Computed values

Calculations on the Mg-Ag-Al compound MgAgAl₄ (space group C2/m) ((001) biaxial strain, ε = +0.8%) with PBEsol yield a volume of 17.2 Å³ per atom. Calculations on stannite copper cadmium tin selenide (space group I4̄2m) with HSEsol yield a volume of 23.9 Å³ per atom. Measurements on it find a volume of 24.26 Å³/atom (diffraction). With r2SCAN, we obtain for LaY2Sn (space group P4/mmm) a volume of 31.0 Å³ per atom. Calculations on Li₃NbS₃Te (space group R3m) ((0001) biaxial strain, ε = +1%) with PET-OMat-S (machine-learned potential) yield a volume of 30.0 Å³ per atom. Calculations on Na₂Mg₂SbBi (space group P4mm) with PET-OMat-S (machine-learned potential) yield a volume of 28.9 Å³ per atom. With PBEsol, we obtain for hafnium aluminum nitride (Hf₂AlN₃) (space group Immm) a volume of 10.5 Å³ per atom. Calculations on Si₃CGe₂ (space group I4̄m2) (-1.2% [110] uniaxial strain) with BLYP yield a volume of 18.3 Å³ per atom. With HSE06, we obtain for barium lanthanum bismuth oxide (Ba₂LaBiO₆) (space group C2/m) a volume of 16.9 Å³ per atom. Calculations on Mo6GaSi (space group Pm-3) with HSE06 yield a volume of 14.6 Å³ per atom. Calculations on cesium rubidium iridium hydride (Cs₂RbIrH₆) (space group Fm3̄m) with r2SCAN yield a volume of 17.9 Å³ per atom. Calculations on CaNiC (space group P42/mmc) with r2SCAN yield a volume of 15.8 Å³ per atom. With PBEsol, we obtain for potassium yttrium telluride (KYTe₂) (space group R3m) a volume of 34.4 Å³ per atom. With r2SCAN+D3(BJ), we obtain for Ge₃S₂Se₄ (space group P3m1) a volume of 21.8 Å³ per atom. With AM05, we obtain for strontium calcium bismuth sulfide (Sr₂Ca₂Bi₂S) (space group I4/mmm) a volume of 33.3 Å³ per atom. Calculations on zirconium molybdenum nitride (ZrMoN₂) (space group P6̄) with r2SCAN yield a volume of 11.7 Å³ per atom. With MACE-MPA-0 (machine-learned potential), we obtain for the Co-Cu-In compound CoCu₂In₂ (space group P3m1) (pressurized to 16 GPa) a volume of 14.9 Å³ per atom. Calculations on Fe5Ge (space group P-3m1) with PET-OMat-S (machine-learned potential) yield a volume of 11.7 Å³ per atom. Calculations on Y2AgCu (space group P4/mmm) with PBEsol yield a volume of 21.6 Å³ per atom. Calculations on ruthenium nickel palladium phosphide (Ru₄NiPd₃P₄) (space group P4̄3m) with r2SCAN+rVV10 yield a volume of 13.9 Å³ per atom. With r2SCAN, we obtain for Cs₃RbTeHI (space group I4mm) a volume of 46.6 Å³ per atom. Calculations on Mg2ScZn6 (space group P6/mmm) with PBEsol yield a volume of 16.4 Å³ per atom. Calculations on Hf2RuCu (space group Fm-3m) (+1.6% uniaxial strain along [110]) with r2SCAN yield a volume of 17.0 Å³ per atom. With PBEsol, we obtain for Rb2NaAuO (space group P4/mmm) a volume of 27.9 Å³ per atom. Calculations on Heusler ScCu2Ga (space group Fm-3m) with PET-OMAD-S (machine-learned potential) yield a volume of 14.2 Å³ per atom. Measurements on it find a volume of 14.59 Å³/atom (diffraction). Calculations on rubidium calcium antimonide (RbCaSb) (space group P4/nmm) with optPBE-vdW yield a volume of 41.2 Å³ per atom. Calculations on rhodium nickel aluminum germanide (Rh₂Ni₄AlGe₅) (space group I4/mmm) with r2SCAN yield a volume of 12.9 Å³ per atom. Calculations on ordered Cd₀.₆Hg₀.₄Se (space group I4̄m2) (+2% [100] uniaxial strain) with r2SCAN yield a volume of 29.3 Å³ per atom. Calculations on Ga₃PSb₂ (space group P3m1) with PBEsol yield a volume of 25.6 Å³ per atom. With PET-OMat-S (machine-learned potential), we obtain for niobium vanadium selenide (NbVSe₅) (space group C2) a volume of 22.7 Å³ per atom. Calculations on Zn3CdSSeTe2 (space group Cm) with HSE06 yield a volume of 26.5 Å³ per atom. With r2SCAN+D3(BJ), we obtain for P4O2S2TeSe (space group Cm) a volume of 19.2 Å³ per atom. With MACE-MPA-0 (machine-learned potential), we obtain for BaSnHgO₂Cl₂ (space group Cm) a volume of 24.2 Å³ per atom.